C4H11NO2 (P2_1/c), pressure: 4.5 GPa | r2SCAN+D3(BJ) (remark: doubtful: two programs disagree under rVV10) | orientationally averaged effective hole mass (harmonic average) 1.460 m₀
C2H6Zn (P2_1/c), lattice parameters set to C2H6Hg values | rVV10 (remark: doubtful) | orientationally averaged effective hole mass (harmonic average) 2.913 m₀
Y2ZnHfO6 (C2/m) | DFT (PBEsol) | orientationally averaged effective hole mass (harmonic average) 0.831 m₀
BaMoS4 (I4_1/a) | DFT (r2SCAN) | orientationally averaged effective hole mass (harmonic average) 1.281 m₀
rubidium fluoride (RbF) (Fm-3m), lattice parameters set to CsF values | AM05 (remark: doubtful) | orientationally averaged effective hole mass (harmonic average) 3.485 m₀
Sr3CaZn4O8 (Pm) | vdW-DF2 (remark: doubtful) | orientationally averaged effective hole mass (harmonic average) 1.290 m₀
BaNiO2 (Cmcm), (100)-plane biaxial strain: +0.8% | DFT (r2SCAN) (remark: doubtful) | orientationally averaged effective hole mass (harmonic average) 1.341 m₀
PdSnF6 (R-3m) | DFT (PBEsol) | orientationally averaged effective hole mass (harmonic average) 1.755 m₀
CaCdPH (P63mc), +1% biaxial strain in the (0001) plane | DFT-LDA | orientationally averaged effective hole mass (harmonic average) 0.617 m₀
Au2GeSe3 (Cmc2_1), (100)-plane biaxial strain: -0.75% | r2SCAN+D3(BJ) | orientationally averaged effective hole mass (harmonic average) 0.728 m₀ | energy relative to the unstrained structure 0.401 meV atom⁻¹ | half-trace of the in-plane stress tensor (compression negative) -0.337 GPa
2H-tungsten(IV) selenide (P6_3/mmc) | r2SCAN+rVV10 | orientationally averaged effective hole mass (harmonic average) 0.828 m₀ | median optical transition energy 4.360 eV; vs experimental value: WSe2 (1H monolayer, P63/mmc): hole mass 0.42 m_e (monolayer, doped, scanning SET compressibility)
CH4N2Se (Pmc2_1), +5.4% shear deformation between [100] and [001] | EV93 | orientationally averaged effective hole mass (harmonic average) 1.335 m₀